{"formula": "monoclinic indium monoselenide", "sg": "#12", "xc": "PBE+D3(BJ)", "cell volume per atom [Å³ per atom]": 26}
{"formula": "RbAlO2", "sg": "Fd-3m", "case": "+1.6% biaxial strain in the (111) plane", "expt.": "unstrained RbAlO2 (Fd-3m): volume 15.47 Å³/atom (diffraction)", "xc": "PET-OMAD-S (machine-learned potential)", "cell volume per atom [Å³ per atom]": 17}
{"formula": "SnGe4Se5", "sg": "Cm", "case": "-1% biaxial strain in the (001) plane", "xc": "MACE-MPA-0 (machine-learned potential)", "cell volume per atom [Å³ per atom]": 24}
{"formula": "LiScZn4Ge4", "sg": "#99", "xc": "SevenNet-0 (machine-learned potential)", "cell volume per atom [Å³ per atom]": 18}